Calculated properties

At the DFT-PBEsol level, Pb2HgO2Cl2 [C2/m] shows a mean atomic volume of 21.6 Å³ per atom. According to DFT-PBEsol, trogtalite (cobalt diselenide) has a mean atomic volume of 15.7 Å³ per atom. In the lab, CoSe2 (Pa-3) shows a volume of 16.76 Å³/atom (diffraction). At the DFT (r2SCAN) level, MoCu3RuNi3 [Pmm2] shows a mean atomic volume of 12.0 Å³ per atom. According to MACE-MPA-0 (machine-learned potential), GdYCuO4 [Cmcm] has a mean atomic volume of 12.9 Å³ per atom.